PET-OMat-S+D3(BJ) (machine-learned potential) gives stibnite-type bismuth sulphide an average volume per atom of 24.2 A^3/atom. When it is measured, the volume is 25.11 Å³/atom (diffraction).
GGA-PBE gives ordered Si0.5Ge0.5 in Ama2, orthorhombic (+1% strain applied along the [010] axis) an average volume per atom of 22.6 A^3/atom.